{"formula": "Ti4Hf4Pb8SeO23", "sg": "#1", "xc": "HSE06", "computed widest gap near the Fermi level [eV]": 3.408, "computed gap between filled and empty levels [eV]": 3.408}
{"formula": "MgC2 (magnesium carbide)", "sg": "#136", "xc": "WC", "computed widest gap near the Fermi level [eV]": 2.498, "computed gap between filled and empty levels [eV]": 2.498}
{"formula": "Y3GaS6 (yttrium gallium sulfide)", "sg": "#36", "case": "tin on the gallium site (SnGa), 1-in-4 replacement", "xc": "DD-RSH-CAM", "computed widest gap near the Fermi level [eV]": 1.485, "computed gap between filled and empty levels [eV]": 1.192, "net spin moment of the cell [μB]": 1, "largest spin moment on one atom [μB]": 0.222, "lab value": "undoped Y3GaS6 (Cmc21): band gap = 2.88 eV (powder, optical absorption edge)"}
{"formula": "Al3As2Sb", "sg": "#6", "case": "neutral antimony vacancy (VSb) (site 1 of 2), supercell size: 48 atoms", "xc": "PBEsol", "computed widest gap near the Fermi level [eV]": 0.331, "computed gap between filled and empty levels [eV]": 0.000}